First-principles data

rutile (titanium dioxide), +3% biaxial strain in the (110) plane by PET-MAD-S 1.6 (machine-learned potential) => average volume per atom 10.9 Å³ per atom; vs experiment: unstrained TiO2 (P42/mnm): volume = 10.41 Å³/atom (diffraction)